At the r2SCAN+rVV10 level, platinum ditelluride (PtTe2) (space group P63mc, no. 186) shows a theoretical band gap of 0.00 eV. In experiments on PtTe2 (layered 1T, P-3m1), the band gap is 0.5 eV (monolayer, scanning tunneling spectroscopy).
According to r2SCAN, Hf3VRh2 (space group P4/mmm, no. 123) has a theoretical band gap of 0.00 eV.
According to r2SCAN+rVV10, Ag2Pb5Cl12 (space group C2/m, no. 12) has a theoretical band gap of 2.48 eV.
According to r2SCAN, Ag4Ru6O19 (space group I23, no. 197) has a theoretical band gap of 0.00 eV.